Calculated properties

## Ru (Im-3m)
r²SCAN results
mean atomic volume: 14.0 Å^3/atom
experiment: Ru (P63/mmc): volume 13.57 Å³/atom (diffraction)